Simulation summary

According to PBE, Bi<sub>2</sub>DyO<sub>4</sub>F (space group P4/mmm) has a magnetic moment of 0.6 μB/atom.

According to AM05, AlNb<sub>4</sub>N<sub>5</sub> (space group C2/m) (biaxially strained by -2% in the (100) plane) has a density of states within about 0.2 eV of the Fermi level of 0.333 states/eV per atom.

According to PBE, SnV<sub>6</sub>Ge (space group Pm-3) has a formation energy of -0.2 eV/atom.

According to PET-OMat-S+D3(BJ) (machine-learned potential), trirutile MgSb<sub>2</sub>O<sub>6</sub> (biaxially strained by +3% in the (001) plane) has a volume of 12 Å³/atom. As measured, unstrained MgSb2O6 (P42/mnm) has a volume of 10.97 Å³/atom (diffraction).

At the LAK level, GaP (space group F-43m) (on the lattice of GaAs) shows a bulk modulus of 46 GPa. In experiments on unstrained GaP (zincblende, F-43m), the bulk modulus is 87.4 GPa (EXAFS).

At the PBEsol level, fct PtCo (magnetic moments reversed on every other (110) plane) shows a calculated band gap of 0.0 eV. When PtCo (phase not stated) is measured, the band gap is 0 eV (metallic, no gap).

At the PBEsol level, SnAlCu<sub>6</sub> (space group Pmm2) (ε_[001] = -1.5%, uniaxial) shows a density of states within about 0.2 eV of the Fermi level of 0.294 states/eV per atom, an energy relative to the unstrained cell of 1.417 meV/atom and a uniaxial stress, positive in tension of -1.764 GPa.

At the PBEsol level, beta-Mo<sub>2</sub>N shows a density of states within about 0.2 eV of the Fermi level of 0.693 states/eV per atom.

At the PBE+D3(BJ) level, W<sub>4</sub>S<sub>5</sub>Se<sub>3</sub> (space group P3m1) (biaxially strained by -2% in the (0001) plane) shows an electron effective mass of 0.55 m_e.

At the PBE level, RuTiSr<sub>2</sub>O<sub>6</sub> (space group I4/m) (biaxially strained by +1.6% in the (001) plane) shows a density of states within about 0.2 eV of the Fermi level of 0.251 states/eV per atom, a spin polarisation near the Fermi level of -78.85 %, a largest spin moment on one atom of 1.372 μB, an energy relative to the unstrained cell of 5.398 meV/atom and a mean in-plane stress, positive in tension of 4.641 GPa.

At the PBE level, Fe<sub>4</sub>MgAs<sub>10</sub> (space group R3m) shows a lattice constant a of 7.395 Å and a lattice constant c of 19.40 Å.

At the PBE level, Ta3NbN4O4 (space group Cm) shows an electron effective mass of 1.43 m_e.